Computed values

PdLa2Ca in Pnma by r²SCAN => volume 32.2 Å³ per atom
Ag2Pt in P-3m1, (10-11)-oriented surface, thickness t = 9.2 Å by r²SCAN => E_vac − EF 4.62 eV
AlZn3Sc4 in R-3m, (11-20)-oriented surface, thickness t = 9.4 Å by HSE12 (remark: doubtful: it includes the strain energy of another functional's geometry) => surface energy γ 1.51 J m⁻²
zirconium triselenide in P2_1/m, Sn_{Se} (site 2 of 3), sublattice concentration 1/24 by r²SCAN+D3(BJ)-ATM (remark: doubtful: it includes the strain energy of another functional's geometry) => substitutional energy 0.89 eV
Ti2HfSb in Cmcm, (010)-oriented surface, thickness t = 10.0 Å by GGA-PBEsol => E_vac − EF 3.30 eV
ordered W0.2Mo0.8Rh in P4/mmm by GGA-PBEsol => formation energy -0.20 eV per atom
Mg8SiSn3, (111) film, about 12 Å thick, with Zn for the outermost Mg by r²SCAN (remark: doubtful: the gap is so narrow that the bands may be crossed or inverted) => calculated lowest direct band-gap energy E_dir 0.083 eV
YZr2Cu9 in R-3m, neutral Cu vacancy (site 2 of 3), 36-atom cell by GGA-PBEsol => DOS within ~0.4 eV of EF 0.751 states/eV per atom
Ta2HfSi2 in P4/mbm by GGA-PBEsol => formation energy -0.71 eV per atom
GaNaGeO4 in I-4, neutral V_{Ge}, 35-atom supercell by HSE => calculated largest energy gap near the Fermi level 3.302 eV, calculated energy gap between occupied and unoccupied states 3.302 eV, net spin magnetisation per cell 4 Bohr magnetons, maximum local spin moment 0.832 Bohr magnetons
ordered Ga0.4Al0.6As in Cm, neutral V_{As} (site 3 of 5), 30-atom supercell by GGA-PBEsol (remark: doubtful) => net spin magnetisation per cell 0.256 Bohr magnetons, maximum local spin moment 0.027 Bohr magnetons
FeCo4Ni in P3m1, (11-20) surface, 3.7 Å film by HSE12 (remark: doubtful: the cells may differ in a second way, such as a distortion that only some of them made, so their differences needn't come from the stated change) => net magnetic moment μ 2.02 μB/atom
Al3Ga3PAs5 in P1, neutral V_{Al} (site 1 of 3), 24-atom supercell by SCAN+rVV10 => calculated largest energy gap near the Fermi level 1.062 eV, calculated energy gap between occupied and unoccupied states 0.000 eV
NbFeRh6 in P4/mmm by r²SCAN+rVV10 => DOS within ~0.4 eV of EF 0.746 states/eV per atom, spin polarisation in the vicinity of the Fermi level 5.83 %, maximum local spin moment 3.450 Bohr magnetons
Al3GaP2As2 in R3m, neutral V_{Ga}, 32 atoms per supercell, pure elements as reference by SOGGA (remark: doubtful) => formation energy 4.34 eV
GeBi2Te4 in I-4m2 by PET-OMat-S (machine-learned potential) => formation energy -0.05 eV per atom; vs expt.: GeBi2Te4 (R-3m): formation enthalpy -149.8 kJ/mol, or -0.2218 eV/atom (powder, 298 K, EMF of concentration cells)
Sn3Ge3Si8 in P1 by vdW-DF-cx => DOS within ~0.4 eV of EF 0.062 states/eV per atom
Co6Mn5Ge in Immm by r²SCAN => unit-cell parameter a 4.013 Å, b-axis lattice constant 5.691 Å, lattice constant c 12.06 Å
W7CrB8 in C2 by GGA-PBEsol => formation energy -0.44 eV per atom
GaAlAsSb in Pmm2, (100) surface, 14.6 Å film by GGA-PBEsol => surface energy γ 0.66 J m⁻²
CrTl2NaCl6 in P-3m1 by HSE => volume 29.9 Å³ per atom
BaAs2Te2Se6 in P-1, neutral V_{As}, 33-atom supercell by HSE => calculated largest energy gap near the Fermi level 0.261 eV, calculated energy gap between occupied and unoccupied states 0.000 eV
Pt3V in Pm-3m, Sr_{V}, sublattice concentration 1/8 by r²SCAN (remark: doubtful) => net spin magnetisation per cell 7.854 Bohr magnetons
SnZnTe2 in P63mc by rVV10 => arithmetic mean of the Voigt and Reuss shear moduli 10.39 GPa, Hill-averaged Young's modulus 27.27 GPa, elastic modulus C11 53.13 GPa, elastic modulus C12 19.75 GPa, elastic modulus C13 10.81 GPa
AgPdV2S4 in P-3m1 by SCAN => DOS within ~0.4 eV of EF 0.399 states/eV per atom
ScY2Mg, (110) surface slab, ~7 Å thick, outermost Mg replaced by Ag by mBEEF => DOS within ~0.2 eV of EF 1.456 states/eV per atom
Al3GaP4S12Se4 in P1 by PET-MAD-S 1.6+D3(BJ) (machine-learned potential) => volume 23.1 Å³ per atom
FeNi3Ga12 in Amm2 by HSE => DOS within ~0.4 eV of EF 0.254 states/eV per atom
ordered In0.25Ga0.75Se, neutral V_{In} in a sheet, 32-atom supercell by HSE (remark: doubtful) => electron affinity χ 5.92 eV
BiPtSb in P2_13, neutral Sb_{Bi}, 24 atoms per supercell, pure elements as reference by HSE (remark: doubtful: it includes the strain energy of another functional's geometry) => formation energy -0.32 eV
AlCu3Ag2 in P2/m, (110)-oriented surface, thickness t = 9.4 Å by HSE => E_vac − EF 4.44 eV
Ga5In3Se5S3 in P3m1 by r²SCAN+D3(BJ) => unit-cell parameter a 3.792 Å, lattice constant c 32.36 Å